First-principles data

We ran SCAN on cubic perovskite SnBaO3 and found that its volume per atom is 14 Å3/atom. Experiment gives it a volume of 13.87 Å³/atom (diffraction).
When NbS2Cl2 (C2/m) is calculated with rev-vdW-DF2, the volume per atom is 22 Å3/atom. Measurements on it find a volume of 21.75 Å³/atom (diffraction).
When B2 RhY (Pm-3m, #221) is calculated with revPBE, the volume per atom is 21 Å3/atom. Experimentally, it has a volume of 19.77 Å³/atom (diffraction).
We ran r²SCAN0 on δ-YH2 and found that its volume per atom is 12 Å3/atom. In the lab, it shows a volume of 12.02 Å³/atom (diffraction).